DFT (PBE) run on O8P2Te (Pnnm), +1.5% biaxial strain parallel to (001) finished: unit-cell parameter a = 7.145 Å, b-axis length = 7.873 Å, lattice constant c = 5.176 Å, density = 3.622 g/cm3, ⟨d_NN⟩ = 1.586 Å, shortest O–neighbor distance in the first coordination shell = 1.457 Å
r2SCAN+D3(BJ) run on β-indium triiodide finished: unit-cell parameter a = 9.869 Å, b-axis length = 6.121 Å, lattice constant c = 12.24 Å, density = 4.671 g/cm3, ⟨d_NN⟩ = 2.718 Å, ∠(a, c) of the conventional cell = 107.7 deg; vs measured: density = 4.69 g/cm³ (monoclinic, 298 K)
DFT (PBEsol) run on SSe3TeZn5 (Imm2) finished: unit-cell parameter a = 4.018 Å, b-axis length = 4.019 Å, lattice constant c = 28.22 Å, density = 5.273 g/cm3, ⟨d_NN⟩ = 2.435 Å, shortest Se–neighbor distance in the first coordination shell = 2.445 Å
DFT (PBE) run on MnNiP (Pnma) finished: unit-cell parameter a = 5.871 Å, b-axis length = 3.437 Å, lattice constant c = 6.764 Å, density = 7.037 g/cm3, ⟨d_NN⟩ = 2.241 Å
DFT (PBE) run on yttrium orthotantalate (P-4m2) finished: unit-cell parameter a = 3.589 Å, lattice constant c = 5.438 Å, density = 7.914 g/cm3, ⟨d_NN⟩ = 2.103 Å; vs measured: YTaO4 (phase not stated): density = 7.5 g/cm³ (Nb-activated phosphor)
DFT (r2SCAN) run on Sn5Ge3 (Cm), +3% uniaxial strain along [010] finished: unit-cell parameter a = 16.21 Å, b-axis length = 4.535 Å, lattice constant c = 7.556 Å, density = 5.455 g/cm3, ⟨d_NN⟩ = 2.649 Å, shortest Sn–neighbor distance in the first coordination shell = 2.650 Å
DFT (PBEsol) run on GeScSiV (Pmc21), -0.8% biaxial strain parallel to (100) finished: unit-cell parameter a = 3.721 Å, b-axis length = 5.026 Å, lattice constant c = 6.614 Å, density = 5.279 g/cm3, ⟨d_NN⟩ = 2.513 Å, shortest Sc–neighbor distance in the first coordination shell = 2.567 Å
DFT (PBE) run on Al2Ga3InN3P3 (P31m), +1.5% biaxial strain parallel to (11-20) finished: unit-cell parameter a = 6.227 Å, lattice constant c = 6.009 Å, density = 4.280 g/cm3, ⟨d_NN⟩ = 2.100 Å, shortest N–neighbor distance in the first coordination shell = 1.989 Å, distance from nitrogen to the furthest atom in its first coordination sphere = 2.021 Å
PBE+D3(BJ) run on PtS2Se2Ta (P-3m1), -1% biaxial strain parallel to (0001) finished: unit-cell parameter a = 3.476 Å, lattice constant c = 11.16 Å, density = 8.508 g/cm3, ⟨d_NN⟩ = 2.486 Å, shortest Pt–neighbor distance in the first coordination shell = 2.374 Å, distance from platinum to the furthest atom in its first coordination sphere = 2.374 Å
DFT (PBE) run on AlAs2Li3Mo2O14 (P-1) finished: unit-cell parameter a = 5.258 Å, b-axis length = 5.483 Å, lattice constant c = 9.589 Å, density = 3.992 g/cm3, ⟨d_NN⟩ = 1.800 Å, shortest Li–neighbor distance in the first coordination shell = 2.058 Å; vs measured: a = 5.213, b = 5.426, c = 9.474 Å (single crystal, 298 K, single-crystal X-ray diffraction, on the paper's own axes)
PBE+D3(BJ) run on Se4TiZr (P2/m), -3% biaxial strain parallel to (100) finished: unit-cell parameter a = 6.015 Å, b-axis length = 3.505 Å, lattice constant c = 6.077 Å, density = 5.898 g/cm3, ⟨d_NN⟩ = 2.568 Å, shortest Zr–neighbor distance in the first coordination shell = 2.635 Å
PBE+U run on Co2F2K2O3 (Cm) finished: unit-cell parameter a = 11.15 Å, b-axis length = 8.331 Å, lattice constant c = 6.697 Å, ∠(a, c) of the conventional cell = 90.60 deg
DFT (PBEsol) run on tetragonal argentic oxide finished: unit-cell parameter a = 6.760 Å, lattice constant c = 9.281 Å, density = 7.760 g/cm3, ⟨d_NN⟩ = 2.042 Å; vs measured: a = 6.833, c = 9.122 Å (diffraction); AgO (P21/c): density = 7.483 g/cm³ (298 K)
DFT (PBEsol) run on C2HfSi (P63mc) finished: unit-cell parameter a = 3.287 Å, lattice constant c = 11.14 Å, density = 7.347 g/cm3, ⟨d_NN⟩ = 1.968 Å
DFT (PBEsol) run on NZr3 (R-3c), -2.25% biaxial strain parallel to (0001) finished: unit-cell parameter a = 5.485 Å, lattice constant c = 15.85 Å, density = 6.939 g/cm3, ⟨d_NN⟩ = 2.231 Å, shortest N–neighbor distance in the first coordination shell = 2.231 Å, distance from nitrogen to the furthest atom in its first coordination sphere = 2.231 Å
PBE+U run on SrMnFeF7 (C2) finished: unit-cell parameter a = 11.09 Å, b-axis length = 10.39 Å, lattice constant c = 5.533 Å, ∠(a, c) of the conventional cell = 118.8 deg
DFT (PBEsol) run on Ag5InSbSn (Pmm2), +3% biaxial strain parallel to (001) finished: unit-cell parameter a = 4.985 Å, b-axis length = 6.366 Å, lattice constant c = 4.990 Å, density = 9.381 g/cm3, ⟨d_NN⟩ = 2.882 Å, shortest Sn–neighbor distance in the first coordination shell = 2.890 Å
PBE+D3(BJ) run on Ga3InSSe3 (P3m1), uniaxially strained by +3% along [1-100] finished: unit-cell parameter a = 3.867 Å, lattice constant c = 15.82 Å, density = 4.896 g/cm3, ⟨d_NN⟩ = 2.488 Å, shortest S–neighbor distance in the first coordination shell = 2.407 Å, distance from sulfur to the furthest atom in its first coordination sphere = 2.445 Å
DFT (PBE) run on LaSnAlTiO6 (F-43m) finished: unit-cell parameter a = 7.753 Å, density = 6.107 g/cm3, ⟨d_NN⟩ = 2.084 Å
DFT (r2SCAN) run on FeMnPt6 (P4/mmm) finished: unit-cell parameter a = 3.896 Å, lattice constant c = 7.830 Å, density = 17.90 g/cm3, ⟨d_NN⟩ = 2.744 Å, shortest Pt–neighbor distance in the first coordination shell = 2.740 Å, distance from platinum to the furthest atom in its first coordination sphere = 2.783 Å
DFT-LDA run on Hf3O8Sn (P3m1), -0.8% biaxial strain parallel to (0001) finished: unit-cell parameter a = 6.221 Å, lattice constant c = 10.34 Å, density = 3.747 g/cm3, ⟨d_NN⟩ = 1.915 Å, shortest Hf–neighbor distance in the first coordination shell = 1.907 Å, distance from hafnium to the furthest atom in its first coordination sphere = 1.925 Å
rVV10 run on ottemannite ditin trisulfide, +1% biaxial strain parallel to (010) finished: unit-cell parameter a = 9.117 Å, b-axis length = 3.843 Å, lattice constant c = 14.21 Å, density = 4.452 g/cm3, ⟨d_NN⟩ = 2.612 Å, shortest Sn–neighbor distance in the first coordination shell = 2.557 Å; vs measured: Sn2S3 (Pnma): a = 8.878, b = 3.751, c = 14.02 Å (diffraction, on the paper's own axes); unstrained Sn2S3 (ottemannite, Pnma): density = 4.87 g/cm³ (synthetic)
DFT (PBE) run on Ge2HfO8Zr (I-4), -2.25% biaxial strain parallel to (001) finished: unit-cell parameter a = 4.801 Å, lattice constant c = 10.87 Å, density = 7.198 g/cm3, ⟨d_NN⟩ = 1.841 Å, shortest O–neighbor distance in the first coordination shell = 1.787 Å, distance from oxygen to the furthest atom in its first coordination sphere = 1.789 Å
DFT (PBEsol) run on RbPbI3 (Pnma) finished: unit-cell parameter a = 10.28 Å, b-axis length = 4.726 Å, lattice constant c = 17.23 Å, density = 5.346 g/cm3, ⟨d_NN⟩ = 3.273 Å; vs measured: a = 10.259, b = 4.768, c = 17.358 Å (orthorhombic NH4CdCl3 type (delta), 300 K, Pnma setting, neutron powder diffraction, on the paper's own axes)
DFT (PBEsol) run on octalithium stannate (R-3) finished: unit-cell parameter a = 5.457 Å, lattice constant c = 15.28 Å, density = 3.418 g/cm3, ⟨d_NN⟩ = 1.922 Å; vs measured: a = 5.464, c = 15.267 Å (diffraction)
DFT (PBE) run on O6Sc2SnSr (R32) finished: unit-cell parameter a = 5.682 Å, lattice constant c = 14.30 Å, density = 4.885 g/cm3, ⟨d_NN⟩ = 2.052 Å
DFT (PBE) run on AlInN4Sc2 (Cmmm) finished: unit-cell parameter a = 6.329 Å, b-axis length = 8.995 Å, lattice constant c = 3.143 Å, density = 5.341 g/cm3, ⟨d_NN⟩ = 2.184 Å, shortest In–neighbor distance in the first coordination shell = 2.327 Å
DFT (PBE) run on nickel gallium oxide (R3m), uniaxially strained by +1.5% along [0001] finished: unit-cell parameter a = 5.919 Å, lattice constant c = 14.79 Å, density = 5.821 g/cm3, ⟨d_NN⟩ = 1.962 Å, shortest Ni–neighbor distance in the first coordination shell = 1.953 Å, distance from nickel to the furthest atom in its first coordination sphere = 2.108 Å
DFT (PBE) run on AsTe (Fm-3m) finished: unit-cell parameter a = 5.923 Å, density = 6.474 g/cm3, ⟨d_NN⟩ = 2.962 Å, shortest As–neighbor distance in the first coordination shell = 2.962 Å, distance from arsenic to the furthest atom in its first coordination sphere = 2.962 Å
DFT-LDA run on AsGa5P4 (R3m) finished: unit-cell parameter a = 3.846 Å, lattice constant c = 47.11 Å, density = 4.519 g/cm3, ⟨d_NN⟩ = 2.343 Å
DFT (r2SCAN) run on 10H-zinc monosulfide, initialized in the P63mc phase finished: unit-cell parameter a = 3.809 Å, lattice constant c = 31.12 Å, density = 4.138 g/cm3, ⟨d_NN⟩ = 2.333 Å, minimum Zn–neighbor distance d_min = 2.332 Å; vs measured: a = 3.824, c = 31.2 Å (wurtzite 10H); ZnS (wurtzite, P63mc): density = 4.0859 g/cm³ (298 K, X-ray diffraction)
DFT (PBEsol) run on CdGeSe3, two-dimensional crystal finished: unit-cell parameter a = 3.711 Å, ⟨d_NN⟩ = 2.618 Å, thickness t measured between outermost atomic centres = 6.533 Å